Simulation summary

formula & symmetry & case & method & remark & result & measured \\
\hline
SnGe$_{5}$ & P$\bar{1}$ & - & DFT-HSE06 & - & calculated electronic band gap 0.46 eV & - \\
Ti$_{2}$Fe$_{4}$AlSb & P4/mmm & compare: mixture & BEEF-vdW against the same mixture relaxed again & - & formation energy from competing phases (BEEF-vdW) -80 meV atom⁻¹ & - \\
Y$_{2}$CF$_{2}$ & P$\bar{3}$m1 & (0001) face & r2SCAN+D4 & - & surface energy per unit area 0.45 J m-2 & - \\
Bi2Te2S & R-3m & - & HSE06+D3 & - & calculated electronic band gap 0.44 eV & band gap = 0.22 eV (polycrystal, from the Seebeck coefficient against temperature) \\
Na$_{2}$MgNb$_{4}$O$_{8}$ & P2/m & (001) face & DFT-r2SCAN & - & valence band maximum below the vacuum level 2.78 eV & - \\
In$_{4}$ZrSe$_{2}$S$_{6}$ & R3m & - & DFT-HSE06 & - & calculated minimum vertical gap between the valence and conduction bands 1.78 eV & - \\
Rb2Mg7Mo12O32 & R-3m & - & DFT-r2SCAN & - & total magnetic moment per atom 0.00 Bohr magnetons per atom & - \\
SrCa$_{2}$Pb$_{4}$S$_{7}$ & I4/mmm & - & DFT-HSE06 & - & p-type Fermi surface complexity factor calculated with the HSE06 hybrid functional 8.4; m$_{h}$* in the lightest direction (HSE06) 0.18 m0; smallest HSE06 direct gap between the top two valence bands near the band edge 0.00 eV; assured p-type complexity factor at the HSE06 level 8.4; assured DOS mass m$_{d}$* for holes from HSE06 1.13 m0 & - \\
monoclinic InBaF₅ & P2₁/c & - & DFT-r2SCAN & - & enthalpy of formation -3.43 eV per atom & - \\
Au$_{7}$GeTcSb$_{7}$F$_{48}$ & P1 & - & r2SCAN+rVV10 & the magnetic order is undecided & maximum atomic magnetic moment μ$_{max}$ 3.58 μ_B; J$_{s}$ 0.06 T; ferromagnetic stabilization energy relative to the lowest competing magnetic order 0.0 meV per magnetic atom & - \\
V$_{9}$S$_{16}$ & C2/m & - & DFT-r2SCAN & the magnetic order is undecided & maximum atomic magnetic moment μ$_{max}$ 1.60 μ_B; J$_{s}$ 0.27 T; abs(P(E$_{F}$)) 100 %; ferromagnetic stabilization energy relative to the lowest competing magnetic order 3 meV per magnetic atom & - \\
Hf$_{2}$Co$_{2}$SnTe & P$\bar{4}$m2 & - & DFT-HSE06 & - & calculated minimum vertical gap between the valence and conduction bands 1.34 eV & - \\
Y$_{5}$Ag$_{2}$Sb$_{2}$ & Cmce & - & r2SCAN+rVV10 & the magnetic order is undecided & total magnetic moment per atom 0.24 Bohr magnetons per atom & - \\
KNaIn$_{2}$F$_{6}$ & Pc & - & r2SCAN+rVV10 & - & self-trapped hole (STH) binding energy 1.57 eV; hole polaron level depth (ε$_{pol}$ − E$_{VBM}$) 3.19 eV & - \\
Ca10As2S7 & Cmc21 & (001) surface & DFT-r2SCAN & may be polar & surface energy per unit area 0.74 J m-2 & - \\
V$_{2}$Ga$_{5}$ & P4/mbm & - & DFT-r2SCAN & - & total magnetic moment per atom 0.00 Bohr magnetons per atom & - \\